First-principles data

Within the learned potential PET-MAD, at its own relaxed structure and not DFT's, Rb2Cu2ClF5 (Pbam, No. 55) is found to have an equilibrium volume predicted by a machine-learned interatomic potential of 16.71 Å³ per atom, a MLFF-predicted E_form after MLFF relaxation of -2.088 eV per atom and an energy relative to competing phases from a machine-learning potential at its own optimized geometries of 82 meV per atom.
Fe2RuAl6 (C222, No. 21) was studied in r²SCAN, where its average volume per atom equals 13.3 Å³ per atom.
Within r2SCAN+rVV10, Na3ThCl6F (P6_3mc, No. 186) is found to have a ΔH_f of -2.52 eV per atom.
Within r²SCAN, Mn6Fe3Ga (I4_1md, No. 109) is found to have a ΔH_f of -0.01 eV per atom.
Within r²SCAN, ScMoNi6 (Pmm2, No. 25) is found to have a mass density of 8.56 g/cc, a formation energy with respect to competing phases of 24 meV per atom, a cohesive energy (E_coh) of 4.90 eV per atom and an electronic DOS g(E_F) of 0.73 per eV per atom.
K2CuMnCl6 (P4/mnc, No. 128) was studied in r2SCAN+U+rVV10, where its mass density equals 2.91 g/cc and its formation energy with respect to competing phases equals 9 meV per atom.
Within PBE, TlAg5S3 (P6_3/mcm, No. 193) is found to have a net magnetization of 0.00 Bohr magnetons per atom.
Within HSE06, Li2ZnGeSe4 (Pc, No. 7) is found to have a theoretical E_g (direct) of 2.96 eV. In the lab, it shows a band gap of 1.86 eV (monoclinic).
Cu2SnBr6 (Cm, No. 8) was studied in r2SCAN+rVV10, where its theoretical E_g (direct) equals 0.34 eV.
MnFeCoNi5 (Pmmm) was studied in r²SCAN, where its mass density equals 8.74 g/cc, its formation energy with respect to competing phases equals 28 meV per atom, its cohesive energy (E_coh) equals 4.63 eV per atom and its electronic DOS g(E_F) equals 0.46 per eV per atom.
open-framework Si (Si24) was studied in r2SCAN+rVV10, where its incompressibility equals 86 GPa. In the lab, it shows a bulk modulus of 91 GPa (powder, synchrotron X-ray diffraction in a diamond anvil cell).
LuCuS2 (P3m1, No. 156) was studied in r2SCANh, where its ΔH_f equals -1.61 eV per atom.